Task: estimate the DFT (PBEsol) result for the gold antimonide Au₅Sb [R32] (under biaxial strain of +1.6% in the (0001) plane).
Answer: calculated electronic band gap 0.0 eV

When unstrained CdTe (F-43m) is measured, the band gap is 1.44 eV (298 K).
Task: estimate the hybrid DFT (HSE06) result for cubic cadmium(II) telluride (uniaxial [001] strain of +1.6%).
Answer: calculated electronic band gap 1.4 eV

Task: estimate the HSEsol result for ScGeBi₃Se₇ [P3m1].
Answer: calculated electronic band gap 1.1 eV

Task: estimate the r2SCAN0 result for CaMg2Bi2 [P-3m1] (-0.5% uniaxial strain along [1-100]).
Answer: calculated electronic band gap 2.0 eV

Task: estimate the revPBE result for GeSnO₄ [F4̄3m].
Answer: calculated electronic band gap 1.0 eV

Task: estimate the DFT (LDA) result for AgSbBr₄ [P2/m] (P = 1 GPa).
Answer: calculated electronic band gap 1.0 eV

Task: estimate the GW (G0W0@LDA) result for SnPtS4 [P3m1] (+0.8% biaxial strain in the (0001) plane).
Answer: calculated electronic band gap 1.2 eV

When unstrained SiC (4H, P63mc) is measured, the band gap is 3.27 eV.
Task: estimate the GW (G0W0@PBE) result for 4H-SiC [P63mc] (+1.6% biaxial strain in the (11-20) plane).
Answer: calculated electronic band gap 2.8 eV

Q: What does DFT (PBE) give for BaSrRuTiO6 [I-4m2]?
A: The calculated electronic band gap is 0.0 eV.

Q: What does HSE06@PBE give for a sheet of MoSSe?
A: The calculated electronic band gap is 2.3 eV.

In experiments on GaAl2N3 (alloy, P63mc), the band gap is 4.87 eV (film, optical transmittance and reflectance).
Task: estimate the HSE06@PBE result for the gallium aluminum nitride GaAl₂N₃ [P3m1].
Answer: calculated electronic band gap 4.3 eV

In experiments on MgZnO2 (alloy, P63mc), the band gap is 4.5 eV (film).
Task: estimate the GW (G0W0@PBE) result for the magnesium zinc oxide MgZnO₂ [P4̄m2].
Answer: calculated electronic band gap 3.6 eV